ordered Si<sub>0.5</sub>Ge<sub>0.125</sub>Sn<sub>0.375</sub> [P2], +2% uniaxial strain along [010]; r2SCAN meta-GGA; D(E) averaged from about 0.2 eV below to about 0.2 eV above E<sub>F</sub> 0.018 states/eV per atom; energy relative to the unstrained structure 2.721 meV per atom; stress along the uniaxial loading direction (positive for tension) 1.780 GPa
SnBiSbS<sub>4</sub> [R3m]; DFT-LDA (remark: without LO-TO splitting); highest-frequency Γ mode without LO–TO splitting 266 cm⁻¹
WO<sub>2</sub>Cl [P4/mmm], +1.6% biaxial strain in the (001) plane, other dimensions held; PET-OMat-S (machine-learned potential); energy relative to the unstrained structure 13.50 meV per atom; half-trace of the in-plane stress tensor (compression negative) 6.918 GPa
Ni<sub>2</sub>AuSn [Pm-3m]; MACE-MPA-0 (machine-learned potential); cell volume per atom 15 Å³ per atom
Cu2InGaSe4 [I-4], +1.5% shear strain between [001] and [100]; DFT-LDA; energy relative to the unstrained structure 0.586 meV per atom; shear stress τ 0.568 GPa
HfSn<sub>2</sub>GeO<sub>8</sub> [Pmmm]; GGA-PBEsol; polycrystalline shear wave velocity 3.612 km/s; θ<sub>D</sub> from the mean sound velocity 530.0 K
ordered MnSe<sub>0.5</sub>Te<sub>0.5</sub> [Cm]; PET-OMat-S (machine-learned potential) (remark: doubtful); ΔE<sub>f</sub> -0.2 eV per atom
ordered Sc<sub>0.5</sub>In<sub>0.5</sub>N [P4/mmm], +1% uniaxial strain along [110]; GGA-PBEsol; cell volume per atom 12 Å³ per atom
TiTa<sub>6</sub> [R-3]; PET-OMat-S (machine-learned potential); K<sub>0</sub> 176 GPa
GaBN<sub>2</sub> [R3m]; PET-OMat-S (machine-learned potential); G<sub>H</sub> 121.2 GPa; E<sub>Hill</sub> 308.7 GPa; elastic constant C<sub>11</sub> 343.8 GPa; elastic constant C<sub>12</sub> 177.9 GPa; elastic constant C<sub>13</sub> 100.9 GPa; elastic constant C<sub>33</sub> 622.1 GPa
ScGaO<sub>3</sub> [C2/m], -1% uniaxial strain along [100]; GGA-PBEsol; energy relative to the unstrained structure 0.618 meV per atom; stress along the uniaxial loading direction (positive for tension) -1.514 GPa
ordered AlTe<sub>0.5</sub>Se<sub>0.5</sub> [R3m]; PBE+D3(BJ); calculated direct gap E<sub>g</sub>,dir 1.267 eV
InGaAlP3 [P3m1], on the lattice of InGaAlAs3; PET-MAD-S 1.6 (machine-learned potential); elastic constant C<sub>44</sub> 34.16 GPa; isotropic Poisson ratio (VRH) 0.185; longitudinal sound velocity v<sub>l</sub> (polycrystalline) 5.353 km/s; polycrystalline shear wave velocity 3.328 km/s; θ<sub>D</sub> from the mean sound velocity 375.0 K
ordered Si<sub>0.5</sub>Sn<sub>0.5</sub> [Imm2]; r2SCAN meta-GGA; K<sub>0</sub> 63 GPa
NaBiO2 [P4mm], at 7.5 GPa; HSE06@PBE; calculated bandgap 1.3 eV
Cd<sub>2</sub>Ti<sub>2</sub>P<sub>3</sub>Cl<sub>3</sub> [C2/m], at 1.5 GPa; DFT-LDA; calculated direct gap E<sub>g</sub>,dir 0.495 eV
AlIn<sub>2</sub>P<sub>2</sub>As [I-4m2]; r2SCAN+D3(BJ) (remark: doubtful: it includes the strain energy of another functional's geometry); ΔE<sub>f</sub> -0.5 eV per atom
HfZrSi2O8 [P2]; MACE-MPA-0+D3(BJ) (machine-learned potential); cell volume per atom 11 Å³ per atom
NiZnGa2 [P-3m1]; PET-OMat-S (machine-learned potential); ΔE<sub>f</sub> -0.2 eV per atom
Nb [Fm-3m]; TPSS; total DOS at the Fermi energy 1.468 states/eV per atom; average band velocity magnitude at E<sub>F</sub> 5.095 10⁵ m/s
ordered Ga<sub>0.5</sub>Al<sub>0.5</sub>As<sub>0.5</sub>Sb<sub>0.5</sub> [R3m]; GGA-PBEsol; ΔE<sub>f</sub> -0.2 eV per atom
PtNiGe<sub>2</sub> [Pmc2<sub>1</sub>], -2.4% biaxial strain in the (001) plane; LAK; D(E) averaged from about 0.2 eV below to about 0.2 eV above E<sub>F</sub> 0.252 states/eV per atom
Nb<sub>4</sub>InC<sub>3</sub> [P6<sub>3</sub>/mmc], +1.6% uniaxial strain along [0001], other dimensions held; GGA-PBEsol; ⟨d<sub>NN</sub>⟩ 2.301 angstrom; shortest C–neighbor distance in the first coordination shell 2.155 angstrom; longest center-to-vertex distance in the C coordination polyhedron 2.252 angstrom
NbMo<sub>2</sub> [P-3m1]; MACE-MPA-0 (machine-learned potential); cell volume per atom 16 Å³ per atom
Ta<sub>2</sub>ZrC<sub>3</sub> [I4/mmm], on the lattice of Hf2ZrC3; GGA-PBEsol; D(E) averaged from about 0.2 eV below to about 0.2 eV above E<sub>F</sub> 0.320 states/eV per atom; intraband plasma energy for polarisation parallel to the basal plane 6.251 eV; direction-averaged ρλ 9.610 10⁻¹⁶ Ω m²; ρ<sub>0λ</sub> within the basal plane 9.815 10⁻¹⁶ Ω m²; ρλ along the c-axis 9.226 10⁻¹⁶ Ω m²
elemental selenium [P3<sub>1</sub>21]; PBE+D3; cell volume per atom 27 Å³ per atom [observed: volume = 27.10 Å³/atom (diffraction)]
chalcopyrite copper thiogallate, started as Cc; GGA-PBE; wavenumber of the lowest-lying optical phonon at the Brillouin zone centre (negative if imaginary) 76.60 cm⁻¹
ZrS2 [Pca21]; r2SCAN meta-GGA; harmonic mean of the directional hole effective masses 0.439 mₑ
Ti3MoSi4 [Pmmm], -2.25% biaxial strain in the (010) plane; r2SCAN meta-GGA (remark: doubtful); energy relative to the unstrained structure 14.88 meV per atom
LiCo<sub>2</sub>GaO<sub>4</sub> [C2/m], +2% biaxial strain in the (001) plane; GGA-PBEsol; longest center-to-vertex distance in the Li coordination polyhedron 2.062 angstrom; perpendicular strain ε<sub>⊥</sub> along the (001) normal -1.600 %
LiInHf<sub>2</sub>O<sub>6</sub> [Pmm2]; MACE-MPA-0 (machine-learned potential); ΔE<sub>f</sub> -2.8 eV per atom
Ni<sub>4</sub>AgCuBi<sub>2</sub> [Pm]; AM05; D(E) averaged from about 0.2 eV below to about 0.2 eV above E<sub>F</sub> 0.746 states/eV per atom